Simulation summary

Q: What does DFT (PBE) give for Mg_P (4-fold site) in a sheet of PTaC2 (sublattice concentration 1/8) (remark: doubtful)?
A: The WF is 5.58 eV.

Q: What does DFT (PBEsol) give for the (11-20) facet of CrAgTe2 (P-3m1, #164) (t_film = 6.3 Å)?
A: The WF is 4.79 eV.

Q: What does DFT (PBEsol) give for a (110) film of Au (about 9 Å thick, with Ag for the outermost Au)?
A: The WF is 4.36 eV.

Q: What does DFT (PBEsol) give for a (001) slab of nickel diphosphide (NiP2) (~14 Å thick, outermost P replaced by As)?
A: The WF is 4.92 eV.

Task: estimate the PW91 result for the (11-20) facet of TiZrN2 (P-6m2, #187) (t_film = 4.6 Å).
Answer: WF 3.48 eV

Q: What does DFT (PBEsol) give for the (0 1 0) facet of ScMgGe2 (Amm2, #38) (t_film = 6.1 Å)?
A: The WF is 4.07 eV.

Task: estimate the AM05 result for the (1 0 0) facet of InNi2Sb (Pmn21, #31) (t_film = 7.6 Å).
Answer: WF 4.26 eV

Task: estimate the DFT (PBE) result for the (0001) facet of CdAg3 (P63/mmc, #194) (t_film = 7.1 Å).
Answer: WF 4.34 eV

In the lab, TaS2 (P-3m1) shows a work function of 5.2 eV.
Q: What does PBE+D3(BJ) give for a sheet of 1T-TaS2 (P-3m1) (2 layers)?
A: The WF is 5.12 eV.

Q: What does DFT (PBE) give for the (1 1 0) facet of tetragonal lanthanum carbide (t_film = 5.5 Å)?
A: The WF is 2.10 eV.

Q: What does DFT-LDA give for the (001) surface of MgCuAl2 (Cmcm) (14.1 Å film)?
A: The WF is 4.42 eV.

Task: estimate the r2SCAN meta-GGA result for the (0 1 0) facet of Mo2WTa2 (Fmmm, #69) (t_film = 4.6 Å).
Answer: WF 4.61 eV

Task: estimate the DFT (PBEsol) result for the (1 1 0) facet of GaLi2PTe (P4/mmm, #123) (t_film = 7.6 Å).
Answer: WF 4.52 eV

Q: What does PW91 give for a two-dimensional crystal of Nb2PdSe5S (remark: doubtful)?
A: The WF is 5.26 eV.

Q: What does DFT-LDA give for Bi substituting for Pt in a sheet of PtSe2 (25% Bi)?
A: The WF is 5.20 eV.

Task: estimate the PBEsol+D3(BJ) result for a (0001) slab of trilithium bismuthide (Li3Bi) (~8 Å thick, outermost Li replaced by Ag).
Answer: WF 3.44 eV